DFT results

crystal  symmetry  case  method  remark  cell volume per atom [Å3/atom]  experiment
Na2SrO2  P-3m1  -  mBEEF  doubtful: the cell isn't fully relaxed  15.1  -
Ag4SnSiS2Te4  Cm  +1.2% uniaxial strain along [010]  SevenNet-l3i5 (machine-learned potential)  doubtful: it relaxed to a cell whose proportions differ from the given one's by over 8%  29.0  -
InGaAl8As4P6  Pm  -  GFN1-xTB (tight binding)  -  21.9  -
ClO₃RbU  P2₁/m  +2% uniaxial strain along [100]  PBEsol+SOC  -  20.9  unstrained ClO3RbU (P21/m): volume = 20.88 Å³/atom (296 K, diffraction)